Computed values

| compound | symmetry | system | lab value | theory | remark | average volume per atom [Å³/atom] |
|---|---|---|---|---|---|---|
| tetragonal PbO2 (plumbic oxide) | I4/m | ε_[110] = -4.5%, uniaxial | unstrained PbO2 (P42/mnm): volume = 13.88 Å³/atom (diffraction) | HSE06 | - | 17.0 |
| HfTi2Zr6Ag3 | Cmmm | - | - | PET-MAD-S 1.6 (machine-learned potential) | doubtful: it relaxed to a cell whose proportions differ from the given one's by over 8% | 20.8 |
| tetragonal MgIn2GeN4 | I-42m | under biaxial strain of -1.5% in the (100) plane | - | MS1 | - | 13.5 |
| tetragonal HfTiRh2As2 | P-4m2 | - | - | r²SCAN | - | 17.6 |